Computed values

Crystal; Symmetry; Case; Functional; Remark; ΔHf [eV/atom]; experiment
monoclinic NiRuSi2; P21, No. 4; -; PBEsol; -; -0.68; -
antifluorite Li2S; -; -; PBE; -; -1.35; formation enthalpy = -440 kJ/mol (298 K, thermochemical tables)
monoclinic CaGe2Sn3O6; Cm, No. 8; -; MACE-MPA-0 (machine-learned potential); -; -1.59; -
Pd2GeSi; Pmc21; -; PBE; -; -0.48; -
FeCo5; Cm; -; PBEsol; -; 0.03; -
hexagonal NbSe2; P63/mmc, No. 194; 2D sheet, 1L nanosheet; vdW-DF-cx; doubtful: it includes the strain energy of another functional's geometry; -0.79; -
tetragonal NiCo2Si6; I4/mmm, No. 139; -; PBEsol; doubtful: it includes the strain energy of another functional's geometry; -0.50; -
monoclinic Hf3SSe3Te2; Cm, No. 8; 2D sheet, 1L nanosheet; PBE+D3(BJ); -; -1.10; -
1T-Nb2CS2; P-3m1, No. 164; -; PET-OMat-S (machine-learned potential); doubtful: it includes the strain energy of another functional's geometry; -0.86; -
tetragonal Ni4HfP2; P42/mnm, No. 136; -; PBEsol; -; -0.87; -
monoclinic Mg4Pb2I11Br; Pm, No. 6; -; PBEsol+D3(BJ); -; -1.57; -
Bi2Te3; R-3m; sheet, 1 layer; LDA; -; -0.14; -
monoclinic ZrHf4S10; C2/m, No. 12; -; LDA; doubtful: it includes the strain energy of another functional's geometry; -1.81; -
hexagonal CrLaGe3; P63/mmc, No. 194; -; PBEsol; -; -0.51; -
NiCu2; Fm-3m; -; PBEsol; -; 0.50; -
HfTiSi2; Pmc21; -; PET-OMat-S (machine-learned potential); -; -0.77; -
monoclinic Ti3F6Br5Cl; C2, No. 5; -; PET-MAD-S 1.6+D3(BJ) (machine-learned potential); -; -2.59; -
rhombohedral In2SeS; R3m, No. 160; -; PET-MAD-S 1.6+D3(BJ) (machine-learned potential); -; -0.71; -
rhombohedral AlCuTe2; R-3m, No. 166; -; PBEsol; -; -0.15; -
cubic RuAl3Sc4; Im-3m, No. 229; -; PBEsol; -; -0.50; -
orthorhombic SnCuAg2; Pmn21, No. 31; -; vdW-DF; doubtful: it includes the strain energy of another functional's geometry; 0.20; -
monoclinic Sb2STe2; P21/m, No. 11; -; PBE; -; -0.14; -
2H-TaS2; P63/mmc, No. 194; 2D sheet, 1L nanosheet; LDA; doubtful: it includes the strain energy of another functional's geometry; -1.16; -
monoclinic AlMnCrSb; P21, No. 4; -; PET-OMat-S (machine-learned potential); -; 0.08; -
monoclinic W2TeSSe2; Pm, No. 6; -; LDA; doubtful: it includes the strain energy of another functional's geometry; -0.53; -
trigonal Mg3P2; P-3m1, No. 164; -; r2SCAN; doubtful: it includes the strain energy of another functional's geometry; -0.78; Mg3P2 (Ia-3): formation enthalpy = -464.6 kJ/mol (298 K, relative to white phosphorus)
monoclinic Ga2AlIn9As12; Cm, No. 8; -; MACE-MPA-0 (machine-learned potential); -; -0.26; -
monoclinic TiZr2HfSO7; C2, No. 5; -; WC; -; -3.09; -
rhombohedral ZnGe2SiTe2; R3m, No. 160; -; PBE+D3(BJ); -; 0.05; -
W3NbTe3SSe4; -; 2D sheet; SevenNet-l3i5 (machine-learned potential); -; -0.48; -
chalcopyrite ZnSiAs2; -; -; PBE; -; -0.19; formation enthalpy = -92.9 kJ/mol
W2MoSi6; C222; -; PBE; -; -0.33; -